First-principles data

Co1 Cr4 Mg1 O8 (space group I-4m2, no. 119) by r²SCAN+U -> calculated band gap 3.02 eV
B1 H1 O4 Zn2 (space group P21, no. 4) by r²SCAN -> calculated band gap 3.58 eV; vs observed: band gap 5.33 eV (powder, 295 K, diffuse reflectance)
Cs2 F4 Hg1 (space group I4/mmm, no. 139) by r²SCAN -> calculated band gap 2.59 eV
barium calcium tungsten oxide (space group I4/m, no. 87) by r²SCAN -> calculated band gap 3.34 eV; vs observed: optical gap 3.6 eV (at room temperature, from the onset of optical absorption)
SrS2O7 (space group P-1) by r²SCAN -> calculated band gap 6.36 eV
Hf1 N1 Zr1 (space group P3m1, no. 156) by r²SCAN -> calculated band gap 0.00 eV
O5 Si1 Sr1 Zr1 (space group C2/c, no. 15) by r²SCAN -> calculated band gap 4.94 eV
SrAlSiH (space group P3m1) by r²SCAN -> calculated band gap 0.90 eV; vs observed: band gap 0.63 eV (powder, optical absorption)
Br6 Ca2 Sn1 (space group P-31m, no. 162) by r²SCAN+rVV10 -> calculated band gap 3.38 eV
As1 B1 O5 Pb1 (space group P31, no. 144) by r²SCAN -> calculated band gap 4.29 eV
Cu1 F11 Pd1 Zr2 (space group C2/m, no. 12) by r²SCAN -> calculated band gap 0.00 eV
Mg4 S1 Se3 (space group R3m, no. 160) by r²SCAN+rVV10 -> calculated band gap 3.32 eV
As2 Sc3 Te1 (space group P63/mmc, no. 194) by r²SCAN -> calculated band gap 0.00 eV
O1 Se3 Te1 (space group P1, no. 1) by r²SCAN+rVV10 -> calculated band gap 1.36 eV
diantimony trisulfide (space group P21/c, no. 14) by r²SCAN+rVV10 -> calculated band gap 1.77 eV; vs observed: Sb2S3 (orthorhombic stibnite, Pnma): band gap 1.7 eV (single crystal, optical absorption)
Mo2 S4 Se2 W1 (space group P3m1, no. 156) by r²SCAN+rVV10 -> calculated band gap 0.72 eV